trigonal HfTi2C3 [P-3m1, no. 164] by revTPSS -> calculated band gap Eg 0.0 eV
orthorhombic MgCdZn2S4 [Amm2, no. 38], +3.6% biaxial strain in the (010) plane by TPSS -> calculated band gap Eg 1.8 eV
tetragonal LaNbO4 [P-4m2, no. 115] by r2SCAN -> calculated band gap Eg 1.7 eV; vs experimental value: LaNbO4 (monoclinic fergusonite, C2/c): band gap 4.35 eV (powder, UV-vis diffuse reflectance)
In2NAs [Pmn21], on the lattice of In2NSb by rSCAN -> calculated band gap Eg 0.0 eV
monoclinic RuPdNi2Si4 [Pm, no. 6], +2.25% uniaxial strain along [010] by PBE -> calculated band gap Eg 0.0 eV
antiperovskite Ca3BiN [Pm-3m] by PBEsol -> calculated band gap Eg 0.3 eV
rhombohedral Mg2HfGeO6 [R3, no. 146] by PBE -> calculated band gap Eg 3.5 eV
cubic RhCuAl2 [Fm-3m, no. 225] by PBE -> calculated band gap Eg 0.0 eV
monoclinic CdHgZn2S4 [Cm, no. 8], -3.6% biaxial strain in the (010) plane, other dimensions held by PBE0@PBE -> calculated band gap Eg 2.8 eV
rutile HfO2 [P42/mnm, no. 136] by HSE06@PBE -> calculated band gap Eg 5.8 eV; vs experimental value: HfO2 (phase not stated): band gap 5.8 eV
rhombohedral Co2Ni2Cu [R3m, no. 160], +0.75% biaxial strain in the (0001) plane by PBEsol -> calculated band gap Eg 0.0 eV
trigonal InGaAlP3 [P3m1, no. 156], -2% biaxial strain in the (0001) plane by PBEsol -> calculated band gap Eg 1.0 eV
wurtzite GaSb [P63mc, no. 186] by PBEsol (remark: doubtful: so small a gap may close between the k-points) -> calculated band gap Eg 0.1 eV; vs experimental value: GaSb (P63mc): band gap 0.84 eV (nanostructure, monochromated valence EELS onset)
ZnBi2Te4, atomically thin sheet by PBEsol -> calculated band gap Eg 0.6 eV
monoclinic NaOH, +2% biaxial strain in the (001) plane by PBE+D4 -> calculated band gap Eg 3.1 eV
hexagonal ZnSe [P63/mmc, no. 194] by PBE -> calculated band gap Eg 0.0 eV; vs experimental value: ZnSe (F-43m): band gap 2.7 eV (bulk)